Computed values

Q: What does PBE+D3(BJ) give for In$_5$GaSe$_5$S (space group P3m1) (under uniaxial strain of +3% in the [1$\bar{1}$00] direction) (remark: doubtful: the gap is so narrow that the bands may be crossed or inverted)?
A: The calculated direct gap E$_g$,dir is 0.061 eV.

Task: estimate the GGA-PBE result for Cd$_3$SeTe$_2$ (space group I$\bar{4}$m2) (at 4.5 GPa).
Answer: calculated direct gap E$_g$,dir 0.770 eV

Task: estimate the HSE06@PBE result for polar orthorhombic ZrO$_2$.
Answer: calculated direct gap E$_g$,dir 6.062 eV
When ZrO2 (monoclinic, P21/c) is measured, the smallest direct gap is 5.3 eV (electron energy loss spectroscopy).

Task: estimate the mBJ result for Rb$_2$SiF$_6$ (space group Fm$\bar{3}$m) (under uniaxial strain of -0.5% in the [111] direction).
Answer: calculated direct gap E$_g$,dir 11.72 eV

Task: estimate the GGA-PBEsol result for ordered ZnS$_{0.8}$Se$_{0.2}$ (space group R3m).
Answer: calculated direct gap E$_g$,dir 1.554 eV

Task: estimate the PBE0@PBE result for CdZn$_3$S$_2$Te$_2$ (space group Cmm2).
Answer: calculated direct gap E$_g$,dir 2.212 eV

Q: What does HSE give for YAl3Ga2N6 (space group P3m1) (-3.6% biaxial strain in the (0001) plane, other dimensions held)?
A: The calculated direct gap E$_g$,dir is 1.673 eV.

Task: estimate the WC result for ordered Hf$_{0.5}$Zr$_{0.5}$Se$_2$ (space group P$\bar{4}$m2).
Answer: calculated direct gap E$_g$,dir 0.313 eV